{"formula": "Ag2InScO4", "sg": "P-3m1, no. 164", "case": "biaxially strained by +2% in the (0001) plane", "xc": "GW (G₀W₀@PBE)", "calculated electronic band gap [eV]": 2.0}
{"formula": "TiNbW2Co8", "sg": "P3m1, no. 156", "case": "biaxially strained by +0.75% in the (11-20) plane", "xc": "PBEsol", "mean atomic volume [Å³/atom]": 12}
{"formula": "Pb2SSe", "sg": "P4mm, no. 99", "xc": "rVV10", "volumetric mass density [g/cc]": 7.523, "⟨dNN⟩ [Å]": 2.999, "lattice constant a [Å]": 4.334, "lattice parameter c [Å]": 6.173, "average nearest-neighbor distance at the 3-coordinate Pb site [Å]": 3.044}
{"formula": "NaYAsBr", "sg": "R3m, no. 160", "xc": "PBEsol0", "calculated electronic band gap [eV]": 3.3}
{"formula": "WMo3Se8", "sg": "Imm2, no. 44", "xc": "optB88-vdW", "direction-averaged hole mass mh (harmonic mean) [m_0]": 0.865}
{"formula": "Fe7Co", "sg": "Im-3m", "xc": "LDA (VWN)", "DOS within ~0.2 eV of EF [states/eV per atom]": 0.906, "spin polarisation near the Fermi level [%]": 25.89, "maximum spin magnetic moment on a single atom [μB]": 2.311}
{"formula": "4H-SiC", "sg": "P63mc", "case": "-1.5% biaxial strain in the (0001) plane", "xc": "Vashishta (force field)", "mean atomic volume [Å³/atom]": 10, "measured": "unstrained SiC (24-layer polytype, R3m): volume = 10.37 Å³/atom (diffraction)"}
{"formula": "PbSnSSe", "sg": "P-6m2, no. 187", "case": "external pressure of 0.5 GPa", "xc": "HSE06", "calculated electronic band gap [eV]": 0.5}
{"formula": "MoSTe", "sg": "R3m, no. 160", "case": "external pressure of 4 GPa", "xc": "GW (G₀W₀@PBEsol)", "calculated electronic band gap [eV]": 0.4}
{"formula": "Sb2AlAs3", "sg": "I-4m2, no. 119", "xc": "LDA", "mean atomic volume [Å³/atom]": 27}
{"formula": "cubic strontium fluoride", "case": "(110) biaxial strain, ε∥ = +1%, ε⊥ = 0", "xc": "PBE", "remark": "without LO-TO splitting", "highest optical phonon frequency at Γ [cm^-1]": 264, "measured": "unstrained SrF2 (fluorite, Fm-3m): highest zone-centre phonon = 383 cm⁻¹ (300 K)"}
{"formula": "LiAgTa2O6", "sg": "R3, no. 146", "case": "(0001) biaxial strain, ε∥ = -1.5%, ε⊥ = 0", "xc": "PBE", "electron effective mass m* [m_0]": 0.91}
{"formula": "Ca2NiWO6", "sg": "I4/m, no. 87", "xc": "r2SCAN", "mean atomic volume [Å³/atom]": 12, "measured": "Ca2NiWO6 (P21/c): volume = 11.50 Å³/atom (diffraction)"}
{"formula": "trigonal dititanium carbide", "sg": "R-3m, no. 166", "xc": "r2SCAN", "DOS within ~0.2 eV of EF [states/eV per atom]": 0.644, "mean magnitude of the group velocity on the Fermi surface [10⁵ m/s]": 2.961}
{"formula": "cubic CaVO3", "sg": "Pm-3m, no. 221", "xc": "r2SCAN", "magnetic moment per atom [μ_B/atom]": 0.2}
{"formula": "LuBiSc2O6", "sg": "P4/mmm, no. 123", "xc": "PBE", "remark": "doubtful: it includes the strain energy of another functional's geometry", "ΔEf [eV/atom]": -2.5}
{"formula": "ZnSc2Se4", "case": "sheet", "xc": "PBEsol", "⟨dNN⟩ [Å]": 2.531, "distance between the outermost atomic planes [Å]": 9.812, "lattice constant a [Å]": 4.020, "average nearest-neighbor distance at the 6-coordinate Zn site [Å]": 2.669}
{"formula": "Sr2ZrTiO6", "sg": "I4/m", "case": "-0.75% biaxial strain in the (001) plane", "xc": "MACE-MPA-0 (machine-learned potential)", "ΔE vs. the undeformed cell [meV atom⁻¹]": 1.304, "mean biaxial stress (tension positive) [GPa]": -2.110}
{"formula": "AlB2P3", "sg": "P-6m2, no. 187", "xc": "r2SCAN+D4", "DOS within ~0.4 eV of EF [states/eV per atom]": 0.227}
{"formula": "SbNbC2", "sg": "R3m", "xc": "LDA", "lowest Γ-point phonon frequency excluding acoustic modes (imaginary reported as negative) [cm^-1]": 76.29}
{"formula": "ZrTiNb4N6", "sg": "C2, no. 5", "xc": "r2SCAN", "shortest Ti–neighbor distance in the first coordination shell [Å]": 2.125, "longest Ti–neighbour distance in the first coordination sphere [Å]": 2.158}
{"formula": "NaCl-type cerium monotelluride", "xc": "MACE-MPA-0 (machine-learned potential)", "mean atomic volume [Å³/atom]": 32, "measured": "volume = 31.95 Å³/atom (diffraction)"}
{"formula": "Ti2TaWCo8", "sg": "R3m, no. 160", "case": "(0001) biaxial strain, ε∥ = +2%, ε⊥ = 0", "xc": "EAM (force field)", "ΔE vs. the undeformed cell [meV atom⁻¹]": 12.96, "mean biaxial stress (tension positive) [GPa]": 7.545}
{"formula": "Ag2InSn", "sg": "P-6m2, no. 187", "case": "uniaxial [0001] strain of -0.75%", "xc": "PBE", "DOS within ~0.2 eV of EF [states/eV per atom]": 0.400, "ΔE vs. the undeformed cell [meV atom⁻¹]": 0.290, "longitudinal stress in uniaxial tension (+) or compression (−) [GPa]": -0.445}
{"formula": "VNbCO", "sg": "R3m, no. 160", "xc": "PET-OMAD-S (machine-learned potential)", "remark": "without LO-TO splitting", "highest optical phonon frequency at Γ [cm^-1]": 740}
{"formula": "NaF2", "case": "two-dimensional structure", "xc": "PBEsol", "⟨dNN⟩ [Å]": 2.089, "distance between the outermost atomic planes [Å]": 0.000, "b lattice parameter [Å]": 7.710, "average nearest-neighbor distance at the 4-coordinate Na site [Å]": 2.181}
{"formula": "CoNi2Si6", "sg": "Immm, no. 71", "xc": "PBE", "ΔEf [eV/atom]": -0.4}
{"formula": "Cs3KRb2Cl3Br3", "sg": "Cmm2, no. 35", "case": "(010) biaxial strain, ε∥ = +3.6%, ε⊥ = 0", "xc": "PBE", "remark": "doubtful", "direction-averaged hole mass mh (harmonic mean) [m_0]": 1.810}
{"formula": "SiGe", "sg": "R-3m, no. 166", "xc": "GFN1-xTB (tight binding)", "compression modulus [GPa]": 78}
{"formula": "4H-elemental silver", "sg": "P6_3/mmc, no. 194", "case": "P63/mmc symmetry prior to optimization", "xc": "PBEsol", "DOS within ~0.2 eV of EF [states/eV per atom]": 0.271, "Voigt–Reuss–Hill shear modulus [GPa]": 35.21, "aggregate Young's modulus Y (VRH) [GPa]": 96.15, "E − E_fcc [meV atom⁻¹]": 3.02, "Poisson's ratio (Voigt–Reuss–Hill average)": 0.365, "longitudinal sound speed in the polycrystalline material [km/s]": 3.927, "measured": "Ag (Fm-3m): Poisson's ratio = 0.36 (polycrystal, 298 K); Ag (fcc): longitudinal speed of sound = 3650 m/s (mode not stated in source); Ag (fcc, Fm-3m): shear modulus = 29 GPa, Young's modulus = 75 GPa"}
{"formula": "Eu2HgIn", "sg": "Fm-3m, no. 225", "xc": "PBE", "remark": "doubtful", "DOS within ~0.2 eV of EF [states/eV per atom]": 1.559, "spin polarisation near the Fermi level [%]": 55.00}
{"formula": "ThB6", "sg": "Pm-3m", "case": "+1.6% biaxial strain in the (001) plane", "xc": "r2SCAN+SOC", "mean atomic volume [Å³/atom]": 10, "measured": "unstrained ThB6 (Pm-3m): volume = 9.94 Å³/atom (diffraction)"}